First-principles data

Q: What does DFT (PBEsol) give for Li replacing Ag (Li_{Ag}) (next to 10 Ag and 2 Al) in monoclinic Ag₂Al (P2/m) (1 out of 16)?
A: The ΔE_sub is -0.6 eV.

Task: estimate the r²SCAN+D3(BJ)-ATM result for the tetragonal BaCuGa₃(100) surface (I4mm) (4.4-Å-thick slab).
Answer: calculated band-gap energy 0.0 eV

Q: What does HSE06 hybrid DFT give for the (010) surface of BaCuSbSe3 (P21/m) (4.1 Å film)?
A: The calculated minimum direct band gap is 2.451 eV.

Task: estimate the HSE06 hybrid DFT result for S replacing O (S_{O}) in hexagonal BaAuO₂ (P6₃/mmc) (1 out of 16) (remark: doubtful: the cells may be in different spin or electronic states, so their differences needn't come from the stated change).
Answer: ΔE_sub 0.8 eV

Q: What does r²SCAN+D4 give for the tetragonal Li₂O(001) surface (P4₂/mnm) (9.2-Å-thick slab) (remark: doubtful: it includes the strain energy of another functional's geometry)?
A: The E_surf is 1.4 J m⁻².

Task: estimate the r²SCAN+D3(BJ) result for Br replacing Se (Br_{Se}) (next to 6 Bi) in triclinic Bi₅SbSe₂Te₇ (P1) (1 out of 4).
Answer: a-axis lattice constant 4.312 angstrom, b lattice parameter 11.66 angstrom, unit cell dimension c 11.40 angstrom, avg. dopant–NN distance (6 neighbors) 3.264 angstrom and per-atom volume change ΔV/V0 1.100 %

Task: estimate the BEEF-vdW result for the monoclinic Fe₂Pd₃Ni(100) surface (C2/m) (11.8-Å-thick slab).
Answer: magnetization M 1.3 μB per atom

Q: What does DFT-LDA give for a neutral As antisite on the In site (As_{In}) (site 1 of 5) in triclinic In₅AlAs₄Sb₂ (P1) (24-site supercell)?
A: The calculated energy of the lowest unoccupied state relative to the highest occupied state is 0.000 eV.

Q: What does HSE06 hybrid DFT give for rhombohedral RbLaSe₂ (R-3m)?
A: The mean atomic volume is 34 Å3/atom.
Experimentally, RbLaSe2 (R-3m) has a volume of 33.60 Å³/atom (153 K, diffraction).

Task: estimate the r2SCAN meta-GGA result for cubic Ba₂ZrTaO₆ (Fm-3m).
Answer: bulk modulus K 177 GPa

Q: What does HSE06 hybrid DFT give for Pb replacing Cd (Pb_{Cd}) in CdTe (1 out of 16)?
A: The calculated widest band gap in the vicinity of the Fermi level is 1.370 eV and the calculated energy of the lowest unoccupied state relative to the highest occupied state is 1.370 eV.
Experiment gives undoped CdTe (sphalerite, F-43m) a band gap of 1.5 eV (at Γ).

Q: What does r2SCAN meta-GGA give for I substituting for S in Ag2Al2SSe3 (C2) (1 in 4)?
A: The ΔE_sub is 2.8 eV.

Q: What does optB88-vdW give for a neutral Ca vacancy in Ba2CaSnTe4 (P2/m) (32-atom cell)?
A: The calculated widest band gap in the vicinity of the Fermi level is 1.673 eV and the calculated energy of the lowest unoccupied state relative to the highest occupied state is 0.000 eV.

Task: estimate the r2SCAN meta-GGA result for a neutral N vacancy defect (Vac_{N}) (next to 3 Mg and 3 Nb) in rhombohedral Mg₄ZrNb₃N₈ (R-3m) (32-site supercell).
Answer: average outward movement of the atoms coordinating the defect site 0.051 angstrom and max. displacement of host atoms 0.076 angstrom

Q: What does r2SCAN meta-GGA give for tetragonal ordered NbW₀.₈Mo₀.₂ (P4/mmm)?
A: The E_f is -0.1 eV atom⁻¹.

Task: estimate the PBEsol+DMFT result for O3-LiMoO₂.
Answer: largest persistent d-electron local moment in the paramagnet 0.140 Bohr magnetons, max. d-shell μ_inst 1.623 Bohr magnetons and QP mass enhancement 1.162